Calculated properties

LDA run on AlCl3 [C2/m] finished: atomic volume = 21.0 A^3/atom [measured: volume 22.09 Å³/atom (diffraction)]
rev-vdW-DF2 run on orthorhombic CaZrO3 [Pnma] finished: atomic volume = 12.9 A^3/atom [measured: volume 12.87 Å³/atom (diffraction)]
BLYP run on spinel-type K2Zn(CN)4 finished: lattice parameter a = 12.832 Å [measured: a = 12.565 Å (spinel)]
r²SCAN+rVV10 run on corundum-type V2O3 [R-3c] finished: V spin magnetic moment ms = 1.35 Bohr magnetons [measured: ordered moment 1.2 μB (for V)]
HSE06 run on triclinic AgBiP2S6 [P-1] (remark: it relaxed far from the starting structure) finished: lattice parameter a = 6.469 Å, unit-cell edge length b = 7.575 Å, cell length c = 9.984 Å, α = 96.05 degrees, angle between the a and c axes = 89.43 degrees, lattice angle γ = 96.98 degrees [measured: a = 6.383, b = 7.144, c = 9.537 Å (single crystal, 298 K, single-crystal X-ray diffraction, on the paper's own axes)]
PBE+D3 run on triclinic La4Cu6MnS10 [P-1] (remark: D3 may have made this false) finished: formation energy per atom = -1.25 eV per atom
r²SCAN+rVV10 run on monoclinic Gd(NO3)(OH)2 [P21] finished: energy required to separate the solid into free neutral atoms = 4.77 eV per atom
LAK run on hP12-WB2 finished: atomic volume = 9.3 A^3/atom [measured: volume 8.91 Å³/atom (diffraction)]
AM05 run on triclinic NaSi3BO8 [P-1] finished: stiffness matrix element C33 = 104 GPa, stiffness matrix element C44 = 55.0 GPa, stiffness matrix element C66 = 34.1 GPa
r²SCAN+D3 run on zircon-type ErPO4 finished: highest zone-centre mode frequency (LO/TO splitting included) = 1198 cm^-1
BLYP run on MgZn2-type ScFe2 finished: Sc spin magnetic moment ms = 0.37 Bohr magnetons, Fe spin magnetic moment ms = 1.70 Bohr magnetons
HSE06 run on hexagonal Ti5Si3 [P63/mcm] finished: bulk modulus B0 = 157 GPa [measured: bulk modulus 140 GPa (single crystal, Hill average of elastic constants measured by resonance)]
r2SCAN run on brannerite-type MgV2O6 [C2/m] finished: energy required to separate the solid into free neutral atoms = 5.78 eV per atom
HSEsol run on wurtzite MgTe [P63mc] finished: computed Eg = 3.28 eV [measured: band gap 3.49 eV (β, wurtzite, direct)]
HSE06+D3 run on orthorhombic InVO4 [Cmcm] finished: computed smallest direct gap = 4.85 eV
r²SCAN+D4 run on B2 CsCl finished: highest zone-centre mode frequency (LO/TO splitting included) = 159 cm^-1, ωLO(Γ) = 159 cm^-1 [measured: zone-centre LO phonon 165 cm⁻¹ (CsCl type, infrared reflectivity oscillator fit)]
HSE06 run on tetragonal Zn3P2S8 [P-4n2] finished: computed Eg = 3.59 eV [measured: band gap 3.12 eV (optical)]
rev-vdW-DF2 run on L12 Mn3Ir finished: atomic volume = 12.2 A^3/atom
vdW-DF-cx run on D022 NbAl3 finished: atomic volume = 15.8 A^3/atom
revPBE+D3 run on antifluorite Na2Se finished: computed smallest direct gap = 2.40 eV
B3LYP run on langbeinite Tl2Cd2(SO4)3 finished: lattice parameter a = 10.630 Å [measured: a = 10.374 Å (diffraction)]
PBEsol+U run on orthorhombic CoGa2O4 [Imma] (remark: on the crystal relaxed again in that, with a U of 3.32 eV on Co) finished: electronic part of the relative permittivity (εel) = 4.69
r2SCAN run on orthorhombic RuGa2 [Fddd] finished: energy required to separate the solid into free neutral atoms = 4.43 eV per atom
BLYP run on 1T-ZrSe2 [P-3m1] (remark: it relaxed far from the starting structure) finished: lattice parameter a = 3.893 Å, cell length c = 11.303 Å [measured: a = 3.79, c = 6.18 Å (CdI2 type)]